{"formula": "orthorhombic intermetallic Mn₃Sn₂Al", "sg": "Cmmm", "xc": "PET-OMat-S (machine-learned potential)", "remark": "not the ground state", "K0 [GPa]": 54}
{"formula": "ScHfN", "sg": "P3m1", "xc": "DFT-PBEsol", "ρ [g/cm3]": 8.536, "average nearest-neighbor distance ⟨dNN⟩ [Å]": 2.213, "a-axis lattice constant [Å]": 3.193, "lattice parameter c [Å]": 5.232, "mean Hf-site bond distance (CN = 3) [Å]": 2.213}
{"formula": "cotunnite HfO2", "sg": "Pnma", "case": "-3% uniaxial strain along [010]", "xc": "HSEsol", "theoretical band gap [eV]": 4.51, "measured": "unstrained HfO2 (amorphous): band gap = 5.7 eV (electron energy loss spectroscopy)"}
{"formula": "L12 TiCo3", "sg": "Pm-3m", "xc": "rSCAN", "remark": "doubtful", "net magnetic moment μ [μ_B/atom]": 0.69}
{"formula": "V4CrFe", "sg": "P4/mmm", "xc": "hybrid DFT (HSE06)", "remark": "without LO-TO splitting", "maximum zone-center phonon frequency (no LO-TO splitting) [1/cm]": 374}
{"formula": "CaCdSn2P4", "sg": "I-4", "xc": "DFT-PBEsol", "heat of formation [eV atom⁻¹]": -0.24}
{"formula": "rhombohedral Al₅N₂P₃", "sg": "R3m", "xc": "DFT (LDA)", "remark": "doubtful: it includes the strain energy of another functional's geometry", "heat of formation [eV atom⁻¹]": -0.79}
{"formula": "monoclinic lead(II) chloride", "sg": "P2₁/m", "xc": "DFT (r2SCAN)", "volume per atom [Å^3/atom]": 29.8, "measured": "PbCl2 (Pnma): volume = 25.91 Å³/atom (diffraction)"}
{"formula": "C15 Cr₂Nb", "case": "-0.8% uniaxial strain along [001]", "xc": "PET-OMat-S (machine-learned potential)", "E(ε) − E(0) [meV per atom]": 0.491, "uniaxial stress σ (positive in tension) [GPa]": -1.346}
{"formula": "cubic hafnium platinum silicide HfPtSi", "sg": "F4̄3m", "case": "at 2.5 GPa", "xc": "GLLB-SC", "theoretical direct band gap [eV]": 2.625}
{"formula": "MgZn2SeTe2", "sg": "P3m1", "xc": "PET-OMat-S+D3(BJ) (machine-learned potential)", "K0 [GPa]": 46}
{"formula": "cubic rubidium potassium mercury telluride RbKHgTe", "sg": "F4̄3m", "xc": "DFT (r2SCAN)", "theoretical band gap [eV]": 2.27}
{"formula": "orthorhombic intermetallic Zr₂Ni₂Sn", "sg": "Cmmm", "case": "+1.5% biaxial strain in the (010) plane, other dimensions held", "xc": "hybrid DFT (HSE06)", "theoretical band gap [eV]": 0.00}
{"formula": "tetragonal zirconium palladium nickel silicide ZrPdNiSi₂", "sg": "I4̄m2", "xc": "hybrid DFT (HSE06)", "volume per atom [Å^3/atom]": 14.6}
{"formula": "Y4Fe4BC3", "sg": "I4mm", "xc": "PET-OMat-S (machine-learned potential)", "VRH shear modulus G [GPa]": 69.61, "isotropic Young's modulus in the Voigt–Reuss–Hill (VRH) scheme [GPa]": 166.7, "ω_max(Γ) of the simulation cell [1/cm]": 567.0, "energy of mixing ΔE_mix (reference states: YFeB and YFeC, both in space group P4/nmm) [meV per atom]": -0.031, "Poisson's ratio from the Hill-averaged bulk and shear moduli": 0.197, "longitudinal sound speed in the polycrystalline material [km s⁻¹]": 5.695}
{"formula": "cubic magnesium scandium oxide Mg₂Sc₆O", "sg": "Fm3̄m", "xc": "MS0", "volume per atom [Å^3/atom]": 21.3}
{"formula": "hexagonal YHAt₂", "sg": "P6₃/mmc", "xc": "rVV10", "frequency of the lowest Γ-point optical mode (negative values denote imaginary frequencies) [1/cm]": 13.53}
{"formula": "Sc6As2PS3", "sg": "C2/m", "xc": "OFR2", "volume per atom [Å^3/atom]": 18.5}
{"formula": "rhombohedral ZnSb₂Te", "sg": "R3m", "xc": "PET-OMAD-S+D3(BJ) (machine-learned potential)", "remark": "without LO-TO splitting", "maximum zone-center phonon frequency (no LO-TO splitting) [1/cm]": 207}
{"formula": "tetragonal vanadium zinc carbide V₆Zn₂C", "sg": "I4/mmm", "xc": "DFT-PBEsol", "ρ [g/cm3]": 6.676, "average nearest-neighbor distance ⟨dNN⟩ [Å]": 2.142, "a-axis lattice constant [Å]": 5.670, "lattice parameter c [Å]": 6.939, "mean Zn-site bond distance (CN = 12) [Å]": 2.715}
{"formula": "tetragonal silver gallium telluride", "sg": "I4̄2d", "xc": "BLYP+D4", "volume per atom [Å^3/atom]": 30.5, "measured": "volume = 29.51 Å³/atom (diffraction)"}
{"formula": "tetragonal intermetallic Ti₂NbNi", "sg": "P4/mmm", "xc": "DFT-PBEsol", "volume per atom [Å^3/atom]": 14.9}
{"formula": "orthorhombic TaSr₂NO₃", "sg": "Cmcm", "case": "-1.2% biaxial strain in the (010) plane", "xc": "DFT (r2SCAN)", "longest Sr bond length in the first coordination shell [Å]": 2.833, "strain component in the direction normal to (010) [%]": 0.916}
{"formula": "MgCdS2", "sg": "P3m1", "case": "-1% uniaxial strain along [1-100]", "xc": "hybrid DFT (HSE06)", "theoretical direct band gap [eV]": 2.838}
{"formula": "tetragonal intermetallic InZr₂Ti", "sg": "P4/mmm", "xc": "DFT-PBEsol", "heat of formation [eV atom⁻¹]": -0.18}
{"formula": "tetragonal intermetallic Pt₂PdAl", "sg": "P4/mbm", "xc": "SevenNet-0 (machine-learned potential)", "remark": "doubtful: it relaxed to a cell whose proportions differ from the given one's by over 8%", "heat of formation [eV atom⁻¹]": -0.70}
{"formula": "monoclinic silver indium zirconium selenide AgInZrSe₃", "sg": "P2₁/m", "xc": "hybrid DFT (HSE06)", "heat of formation [eV atom⁻¹]": -0.90}
{"formula": "Sc3Pt2Al", "sg": "Immm", "xc": "DFT (LDA)", "theoretical band gap [eV]": 0.00}
{"formula": "cubic NbFePbSrO₆", "sg": "F4̄3m", "xc": "PET-OMat-S (machine-learned potential)", "remark": "not the ground state; doubtful: the cell and its end members may not have kept one structure", "energy of mixing ΔE_mix (reference states: Sr₂FeNbO₆ and Pb₂FeNbO₆, both in space group Fm3̄m) [meV per atom]": -0.014}
{"formula": "orthorhombic cobalt gallium boride Co₃Ga₂B₂", "sg": "Cmmm", "case": "on the lattice of Co3Al2B2", "xc": "hybrid DFT (HSE06)", "theoretical band gap [eV]": 0.00}
{"formula": "PtCuAl2", "sg": "I4/mmm", "xc": "hybrid DFT (HSE06)", "mean density of states in a window of roughly ±0.2 eV centred on EF [states/eV per atom]": 0.181, "Fermi velocity averaged over the Fermi surface [10⁵ m/s]": 13.41}
{"formula": "trigonal Sn₃S₅Se", "sg": "P3m1", "xc": "DFT (LDA)", "remark": "doubtful: it includes the strain energy of another functional's geometry", "heat of formation [eV atom⁻¹]": -0.23}